Calculated properties

Calculations on rhombohedral Zr$_2$MoTc$_3$ (space group R$\bar{3}$m) with r²SCAN yield a volume of 17.3 Å³ per atom. With r²SCAN, we obtain for tetragonal Li$_2$TiSiO$_5$ (space group P4/nmm) a volume of 10.1 Å³ per atom. With r²SCAN, we obtain for rhombohedral Re$_3$N (space group R3m) a volume of 12.2 Å³ per atom. With r²SCAN, we obtain for triclinic Rb(AsF$_3$)(BF$_4$) (space group P1) a volume of 15.8 Å³ per atom. Calculations on tetragonal Li$_3$BiO$_4$ (space group P4$_2$/mnm) with r²SCAN yield a volume of 10.0 Å³ per atom. With r²SCAN, we obtain for Ti2BeAl2 (space group I4/mmm) a volume of 14.8 Å³ per atom. Calculations on Ba2PtBi2 (space group Immm) with PBEsol yield a volume of 33.1 Å³ per atom. Calculations on cubic TlAlO$_2$ (space group Fd$\bar{3}$m) with HSE06 yield a volume of 16.1 Å³ per atom. In experiments on TlAlO2 (R-3m), the volume is 14.90 Å³/atom (diffraction). With r²SCAN, we obtain for tetragonal LiSrH$_2$I (space group P4mm) a volume of 22.2 Å³ per atom. With r²SCAN, we obtain for cubic LiAuZn$_2$ (space group Fm$\bar{3}$m) a volume of 14.5 Å³ per atom. Calculations on beta-InCl with r²SCAN+rVV10 yield a volume of 31.8 Å³ per atom. Experiment gives InCl (P213) a volume of 29.56 Å³/atom (diffraction). Calculations on cubic RbAlO$_2$ (space group Fd$\bar{3}$m) with r²SCAN yield a volume of 16.2 Å³ per atom. Measurements on it find a volume of 15.47 Å³/atom (diffraction).